Computed values

Within HSE06, Sc₃Ni₂Hg [No. 123] is found to have a volume of 17.6 Å³/atom.

Li4NCl [R-3m] (+0.5% biaxial strain in the (0001) plane) was studied in LDA, where its volume equals 12.0 Å³/atom.

Within PET-MAD-S 1.6 (machine-learned potential), InGaSb2 [P-4m2] is found to have a volume of 31.9 Å³/atom.

HfNb₃C₂N₂ [No. 47] was studied in r2SCAN, where its volume equals 11.3 Å³/atom.

Within PET-OMat-S (machine-learned potential), K₂MoCl₄Br₂ [No. 139] is found to have a volume of 30.1 Å³/atom.

Within HSEsol, Ta₂Sn [No. 139] is found to have a volume of 18.5 Å³/atom.

Ni₃Sb [No. 139] was studied in MS-PBEl, where its volume equals 12.5 Å³/atom. In the lab, Ni3Sb (Pmmn) shows a volume of 13.02 Å³/atom (diffraction).

Ga₂S₃ [No. 167] was studied in PBEsol, where its volume equals 18.0 Å³/atom. As measured, Ga2S3 (Cc) has a volume of 21.34 Å³/atom (294 K, diffraction).

BC8 Si (at 4.5 GPa) was studied in HSE06, where its volume equals 17.3 Å³/atom. When Si (Ia-3) at ambient pressure is measured, the volume is 18.26 Å³/atom (diffraction).

Li3LaAs2 [P-3m1] was studied in optB88-vdW, where its volume equals 19.4 Å³/atom.

Within PET-OMAD-S (machine-learned potential), Mg₃ZrTi₂N₆ [No. 12] is found to have a volume of 10.2 Å³/atom.

Within PBEsol, MoRu₂Cu [No. 123] is found to have a volume of 13.5 Å³/atom.

Within PET-OMat-S (machine-learned potential), CsKRb₂Mg₄As₄ [No. 107] is found to have a volume of 29.9 Å³/atom.

Within PBEsol, SrCuIn₂Sn [No. 107] is found to have a volume of 24.4 Å³/atom.

Ca₆Mg₂C [No. 225] was studied in PET-OMAD-S (machine-learned potential), where its volume equals 30.9 Å³/atom.

Within PET-MAD-S 1.6 (machine-learned potential), BaCa2I5Br [Cm] is found to have a volume of 44.3 Å³/atom.

Within PBEsol, WAlO₄ [No. 65] (-1% equibiaxial strain in (001)) is found to have a volume of 9.8 Å³/atom. In experiments on unstrained WAlO4 (C2/m), the volume is 9.78 Å³/atom (diffraction).

CaBe₅As₄ [No. 164] was studied in PBEsol, where its volume equals 15.3 Å³/atom.

CaNbVO₆ [No. 8] was studied in PET-OMat-S+D3(BJ) (machine-learned potential), where its volume equals 13.2 Å³/atom.

Rb₂MgZnF₆ [No. 225] was studied in WC, where its volume equals 13.8 Å³/atom.

Within HSE06, V₃MoW [No. 63] is found to have a volume of 14.0 Å³/atom.

Within SCAN+rVV10, NiRe₂O₈ [No. 164] (+2% equibiaxial strain in (0001)) is found to have a volume of 14.8 Å³/atom.

Within HSE06+D3(BJ), SbH [No. 11] is found to have a volume of 18.5 Å³/atom.

Within MS2, NaO4Cl [I-42m] is found to have a volume of 13.0 Å³/atom. When NaO4Cl (Cmcm) is measured, the volume is 13.58 Å³/atom (diffraction).

Cu8Ge [I4/mmm] was studied in vdW-DF-cx, where its volume equals 11.8 Å³/atom.

BaHfPb₂O₆ [No. 99] was studied in PBEsol0, where its volume equals 14.5 Å³/atom.

Within PBEsol, CdZn₅SSe₅ [No. 8] is found to have a volume of 22.7 Å³/atom.

Within AM05, RbF2 [I4/mmm] is found to have a volume of 19.8 Å³/atom.

tetragonal YNbO₄ [No. 88] was studied in PET-MAD-S 1.6 (machine-learned potential), where its volume equals 12.4 Å³/atom. Experiment gives YNbO4 (C2/c) a volume of 12.36 Å³/atom (diffraction).

Ti₅Rh₃ [No. 229] was studied in r2SCAN, where its volume equals 14.9 Å³/atom.

Within PBEsol, MoPdNi₂Ge₂ [No. 99] is found to have a volume of 13.4 Å³/atom.

Within mBEEF, Bi₂O₂S [No. 58] (at 4 GPa) is found to have a volume of 17.3 Å³/atom.